| compound | symmetry | case | experimental value | functional | remark | net moment [μB per atom] |
|---|---|---|---|---|---|---|
| OPrSbZn | P4/nmm, no. 129 | - | - | mTASK | - | 0.5 |
| SrMnF6 | R-3m | (11-20) surface, 3.6 Å film | - | HISS | - | 0.4 |
| iron titanium silicide FeTi2Si2 | P4/mbm, no. 127 | - | - | PBEsol | - | 0.2 |
| CrLaOSe2(010) surface | C2/m, no. 12 | film thickness 3.9 Å | - | r2SCAN | - | 0.6 |
| intermetallic Sc3CoZn2(110) surface | P4/mmm, no. 123 | film thickness 4.5 Å | - | HSE06 | - | 0.1 |
| intermetallic Co6Ni5 | P-1, no. 2 | - | - | r2SCAN | - | 1.3 |
| intermetallic Fe2Co3(10-11) surface | R-3m, no. 166 | film thickness 8.5 Å | - | BEEF-vdW | not the ground state | 2.0 |
| LaCoPO (lanthanum cobalt phosphide oxide) | P4/nmm, no. 129 | (100) slab, film thickness 7.8 Å | - | PBEsol | - | 0.0 |
| intermetallic TaTiFe | Imma, no. 74 | - | - | PBEsol | - | 0.1 |
| intermetallic TiCo2 | Pnma, no. 62 | - | - | LDA | - | 0.1 |
| intermetallic CoPtCu(110) surface | P4mm, no. 99 | film thickness 7.6 Å | - | WC | - | 0.7 |
| chromium tungsten nitride CrWN2 | R3m, no. 160 | (11-20) slab, film thickness 8.5 Å | - | r2SCAN | not the ground state | 0.8 |
| barium lanthanum iron oxide BaLaFeO4 | I4mm, no. 107 | - | - | HSE06 | - | 0.7 |
| RuCo4Rh4 | Cm | - | - | PBEsol | - | 0.6 |
| RuInO4 | P2/c | - | - | r2SCAN | not the ground state | 0.5 |
| magnesium manganese gallium nitride Mg2MnGaN4 | Pmn2_1, no. 31 | - | - | PBEsol | - | 0.2 |
| rock-salt cerium monoantimonide(001) surface | - | film thickness 9.4 Å | - | PBEsol+SOC | - | 0.4 |
| intermetallic CoAg3Ti3Al | C222, no. 21 | - | - | PBEsol | - | 0.2 |
| iron cobalt silicide FeCoSi | Pnma, no. 62 | - | - | vdW-DF-cx | - | 0.8 |
| V2Ti2O7 | C2/m | (010) surface, 12.8 Å film | - | HSE06 | - | 0.4 |
| intermetallic PtPdNi2(11-20) surface | R-3m, no. 166 | film thickness 6.7 Å | - | PBEsol | - | 0.5 |
| Rb2MnI6 | Fm-3m | (111) surface, 19.2 Å film | - | PBEsol | - | 0.3 |
| MnZrS3 | P21/m | (001) surface, 14.4 Å film | - | HSE06 | - | 1.0 |
| Fe3Ni7 | C2/m | - | Fe0.3Ni0.7 (alloy, Fm-3m): saturation moment per atom 1.26 μB (magnetisation) | PBEsol | - | 1.3 |
| intermetallic Co4Pd(11-20) surface | R-3m, no. 166 | film thickness 8.9 Å | - | HSEsol | doubtful: the cells may be in different spin or electronic states, so their differences needn't come from the stated change | 1.7 |
| intermetallic VCrRu2 | P4/mmm, no. 123 | - | - | optB88-vdW+SOC | - | 0.6 |
| intermetallic Gd2Au2Sn | P4/mbm, no. 127 | - | - | PBEsol+SOC | - | 2.8 |
| lanthanum nickel titanium oxide La2NiTiO6 | R-3, no. 148 | (11-20) slab, film thickness 8.3 Å | - | HISS | not the ground state | 0.2 |
| Zr6Fe7 | R-3m | (10-11) surface, 8.5 Å film | - | PBEsol | - | 0.8 |
| vanadium chromium boride V2CrB6 | P6/mmm, no. 191 | - | - | r2SCAN | - | 0.2 |
| lanthanum iron gallium carbide La2FeGaC | P4/mmm, no. 123 | - | - | r2SCAN | - | 0.3 |
| Ge2Mn3SiZr3 | - | thin (10-10)-oriented layer, about 11 Å thick, orientation given in the ordered crystal's axes, with tin in place of the outermost germanium | - | vdW-DF2 | - | 0.7 |